DFT results

- SnC (#225), (0 0 1) facet, film thickness 4.7 Å: DFT (PBEsol) WF 4.36 eV
- tetragonal BaFe2As2 (#139): DFT (PBE) (remark: doubtful) V/N 19.8 Å³/atom; vs lab value: volume 20.43 Å³/atom (293 K, diffraction)
- Li4BrCl3 (Pm-3m): DFT-LDA v_t (polycrystal) 3.054 km s⁻¹, Debye temperature from elastic constants 397.0 K
- GeSe2, neutral Ge vacancy in a sheet, 36-atom cell: DFT (PBE) E_vac − E_CBM 4.65 eV
- Ga2Al3P3As2 (#44), (1 0 0) facet, film thickness 5.9 Å: PW91 (remark: doubtful: it includes the strain energy of another functional's geometry) γ_surf 0.82 J/m²
- HfZrN2 (#123): DFT-LDA (remark: doubtful: it includes the strain energy of another functional's geometry) formation enthalpy -2.39 eV per atom
- MoSSe (#187): PBE+D3(BJ) calculated maximum gap around the Fermi energy 0.422 eV, calculated occupied-unoccupied gap 0.422 eV; vs lab value: MoSSe (Janus 1H monolayer, P3m1): optical gap 1.75 eV (monolayer, 77 K, photoluminescence)
- 2H-MoTe2 (#194), two-dimensional crystal, 1-layer-thick film: HSE06@PBE calculated minimum direct energy gap 1.639 eV; vs lab value: MoTe2 (P63/mmc): smallest direct gap 1.06 eV (roughly, as the A exciton's energy, at an unstated temperature, by spectroscopic ellipsometry, on exfoliated multilayer flakes)
- ZrSiO4 (I41/amd), (110) surface, 7.0 Å film: HSE06@PBE calculated minimum direct energy gap 6.220 eV
- MgZnSe2 (P3m1), I substituting for Se (site 2 of 6), 1 in 18: PET-OMat-S (machine-learned potential) substitutional energy 1.45 eV
- VPt3 (Pm-3m), (111) surface, 4.5 Å film: DFT (PBEsol) net magnetization 0.03 Bohr magnetons per atom
- Hf2GeSiO8 (#82): DFT (PBE) (remark: doubtful) directionally averaged hole effective mass (harmonic mean) 1.470 m_0
- Ir3Co5 (#42), Au_Ir defect (site 1 of 2), doped with 16.7% Au, biaxially strained by -3.6% in the (100) plane ({11-20} in parent hexagonal indices): DFT (PBEsol) (remark: doubtful) total magnetization of the cell 15.7 μB
- Si9C8N (#8), middle pair: DFT-LDA shortest N–N distance 4.312 Å
- CdZnSeTe (#25), Bi_Se defect, Bi doping level: 12.5%: DFT (PBEsol) calculated maximum gap around the Fermi energy 0.338 eV, calculated occupied-unoccupied gap 0.000 eV
- SiGe (#164), (11-20) facet, H-terminated 5.9 Å slab: HSE06 hybrid DFT E_vac − E_CBM 2.87 eV
- NbMoSe4 (#187), V_Nb (q = 0) defect, 24 atoms per supercell: rev-vdW-DF2 electronic density of states near the Fermi level (within about 0.4 eV) 0.295 states/eV per atom
- α-NaAlO2, V_Al (q = 0) defect, 28-atom supercell, +1.2% in-plane biaxial strain, (0001)-oriented in the ordered crystal's frame: DFT (PBE) average displacement of first-nearest-neighbor atoms away from the defect site 0.185 Å, maximum host-atom displacement 0.200 Å
- AgCuS (#63), Cd_Cu defect, on 1 of 8 sublattice sites: LAK (remark: doubtful: it includes the strain energy of another functional's geometry) substitutional energy 0.90 eV
- Al2AsBi (#156), (11-20) facet, film thickness 10.7 Å: PBE+D3 (remark: doubtful: it includes the strain energy of another functional's geometry) γ_surf 0.48 J/m²
- SrMgF4 (#123): DFT (PBE) calculated energy gap 5.68 eV
- LiNbO3, (0001) film, about 9 Å thick, with K for the outermost Li: DFT-LDA valence band maximum below the vacuum level 3.70 eV
- β-Si3N4, (0001) facet, film thickness 4.4 Å: PBE+D3(BJ) E_vac − E_CBM 4.61 eV; vs lab value: Si3N4 (amorphous): electron affinity 2 eV
- Ga2Al4As2PSb3 (#6): PW91 directionally averaged hole effective mass (harmonic mean) 0.164 m_0